| crystal | space group | functional | result | expt. |
|---|---|---|---|---|
| Sc5In | Cmmm | r2SCAN meta-GGA | closest Sc–Sc contact distance 3.18 Å; dNN(Sc–In) 3.20 Å | - |
| SnZnMg30O32 | No. 123 | r2SCAN meta-GGA | average net Bader charge per Mg atom 1.74 e; average net Bader charge per Zn atom 1.28 e; average net Bader charge per Sn atom 1.38 e; average net Bader charge per O atom -1.72 e | - |
| BaYbMgAs2 | Cmc21 | r2SCAN+rVV10 | mean Bader basin volume V_Bader of Ba 29.5 Å³; mean Bader basin volume V_Bader of Yb 17.6 Å³; mean Bader basin volume V_Bader of Mg 7.0 Å³; mean Bader basin volume V_Bader of As 41.3 Å³ | - |
| NbMnRa2O6 | No. 139 | r2SCAN+U | magnetization M 0.00 μ_B/atom | - |
| Y2PdSn | P21/m | r2SCAN meta-GGA | tin 5p occupation number per atom 3.3; EF-referenced center of mass of the occupied Sn 5p partial DOS -2.17 eV | - |
| ScNi3B2 | Imma | r2SCAN meta-GGA | Sc 3d partial density of states at the Fermi level per eV per Sc atom 0.57; Ni 3d partial density of states at the Fermi level per eV per Ni atom 0.61; B 2p partial density of states at the Fermi level per eV per B atom 0.24 | - |
| IrRuMnTi | No. 216 | r2SCAN meta-GGA | dNN(Mn–Ru) 2.64 Å; dNN(Ti–Ir) 2.64 Å; dNN(Ti–Ru) 2.64 Å | - |
| NaAmO2(CO3) | P63/mmc | r2SCAN meta-GGA | μ_0M_s 0.45 T | - |
| HfTeS | P3m1 | r2SCAN+rVV10 | Fermi-level density of states 0.036 per eV per atom | - |
| CdHPO3 | R-3 | r2SCAN meta-GGA | mean Bader basin volume V_Bader of Cd 14.7 Å³; mean Bader basin volume V_Bader of H 9.5 Å³; mean Bader basin volume V_Bader of P 3.7 Å³; mean Bader basin volume V_Bader of O 15.4 Å³ | - |
| BiTlCs2Cl6 | No. 14 | r2SCAN+rVV10 | energy above the ground-state hull 16 meV atom⁻¹; E_coh 3.16 eV atom⁻¹; ρ_calc 4.21 g/cm3; E_form (SOC) -1.667 eV atom⁻¹ | - |
| carbon dioxide phase I | - | r2SCAN+rVV10 | E_form -1.38 eV atom⁻¹ | - |
| RuAg2F6 | No. 128 | r2SCAN meta-GGA | average net Bader charge per Ag atom 0.84 e; average net Bader charge per Ru atom 2.15 e; average net Bader charge per F atom -0.64 e | - |
| ZrY2Te4 | No. 12 | HSE06 hybrid DFT | calculated band gap Eg 0.00 eV | - |
| cesium zirconium iodide | No. 225 | r2SCAN+rVV10 | average net Bader charge per Cs atom 0.84 e; average net Bader charge per Zr atom 2.05 e; average net Bader charge per I atom -0.62 e | - |
| Ce2Ni7-type Co7Th2 | - | r2SCAN meta-GGA | closest Co–Co contact distance 2.44 Å; dNN(Th–Co) 2.84 Å | - |
| IrRhCa2O6 | No. 12 | r2SCAN meta-GGA | magnetization M 0.20 μ_B/atom | - |
| AuCu3Pd | No. 15 | r2SCAN meta-GGA | K0 166 GPa | - |
| InZr4 | No. 74 | r2SCAN meta-GGA | wavelength of the dip in R(λ) 390 nm; reflectivity at the dip wavelength 50 % | - |
| Y2RhAuIn4 | Amm2 | r2SCAN meta-GGA | Fermi-level density of states 0.38 per eV per atom | - |
| W2MgLi2O8 | No. 2 | r2SCAN meta-GGA | energy above the ground-state hull 0.0 meV atom⁻¹; E_coh 5.88 eV atom⁻¹; ρ_calc 6.54 g/cm3; E_form (SOC) -2.524 eV atom⁻¹ | - |
| indium phosphate | No. 141 | r2SCAN meta-GGA | mean atomic volume 11.0 Å^3/atom | InPO4 (Cmcm): volume 11.75 Å³/atom (diffraction) |
| RhCoCuF6 | No. 7 | r2SCAN+U | E_form -1.85 eV atom⁻¹ | - |
| Pt3IrY2Si4 | No. 115 | r2SCAN meta-GGA | worst-axis ρ0λ 21.0 ×10⁻¹⁶ Ω m² | - |
| Co6Sc3Si2 | No. 229 | r2SCAN meta-GGA | dNN(Co–Si) 2.36 Å; dNN(Sc–Co) 2.66 Å | - |
| Ce3PbCs3Te8 | No. 166 | HSE06 hybrid DFT | calculated band gap in one spin channel 2.44 eV | - |
| Be3Mn4Si3O12Se | P-43n | r2SCAN+U shifted to the HSE06 gap | refractive index n (λ → ∞) 1.75; ε_inf 3.05; optical constant n at 589 nm 1.78; Abbe no. 38; absorption threshold for vertical transitions at α = 1 μm⁻¹ 4.66 eV; calculated absorption threshold measured from the band-gap energy 0.12 eV | - |
| Au4Ca2Ba | No. 71 | r2SCAN meta-GGA | wavelength of the dip in R(λ) 630 nm; reflectivity at the dip wavelength 49 % | - |
| Pd2PtAg | R-3m | r2SCAN meta-GGA | abs(m_spin) on Pd (SOC) 0.15 Bohr magnetons; abs(m_spin) on Pt (SOC) 0.17 Bohr magnetons; net spin magnetisation including spin-orbit coupling 0.45 μB per formula unit | - |
| Hf2Se3 | C2/m | r2SCAN meta-GGA | total DOS at the Fermi energy calculated with SOC 0.44 per eV per atom | - |
| KSeCN | P21/c | r2SCAN+rVV10 | b-axis hole mass mh,b 1.4 mₑ; hole mass 26° off the a-axis 6.8 mₑ; hole effective mass at 16° from [101] 20 mₑ | - |
| InAgCs2At6 | No. 225 | r2SCAN+rVV10 | Ag 4d partial density of states at the Fermi level per eV per Ag atom 0.18; In 5s partial density of states at the Fermi level per eV per In atom 0.037; In 5p partial density of states at the Fermi level per eV per In atom 0.015; At 6p partial density of states at the Fermi level per eV per At atom 0.22 | - |